Task: estimate the r2SCAN result for C11H9O10 (space group R3).
Answer: calculated energy gap 4.7 eV

Q: What does HSE06 give for Rb2SnO3 (space group Cmcm)?
A: The calculated energy gap is 3.9 eV.

Task: estimate the HSE06 result for Rb2Si3B2O10 (space group Fdd2).
Answer: calculated energy gap 7.3 eV

Task: estimate the HSE06 result for Cu4HfTe4 (space group P-43m).
Answer: calculated energy gap 2.1 eV

Task: estimate the r2SCAN result for YRe4Al8 (space group I4/mmm).
Answer: calculated energy gap 0.0 eV

Q: What does r2SCAN give for Tb2YNi2 (space group C2/m) (remark: 4f levels left out)?
A: The calculated energy gap is 0.0 eV.

Task: estimate the r2SCAN+rVV10 result for HgNbO3 (space group P-1).
Answer: calculated energy gap 2.7 eV

Task: estimate the HSE06 result for Na2Ce2RhAs3 (space group P6_3/mmc).
Answer: calculated energy gap 0.8 eV

Q: What does r2SCAN give for PtGaSi (space group R-3m)?
A: The calculated energy gap is 0.0 eV.

Q: What does HSE06 give for schafarzikite-type ZnSb2O4?
A: The calculated energy gap is 3.6 eV.

Q: What does r2SCAN give for BaHgF4 (space group R-3m)?
A: The calculated energy gap is 2.9 eV.

Q: What does HSE06 give for ZrNCl (space group R-3m)?
A: The calculated energy gap is 2.7 eV.
When ZrNCl (R-3m) is measured, the band gap is 3.0 eV.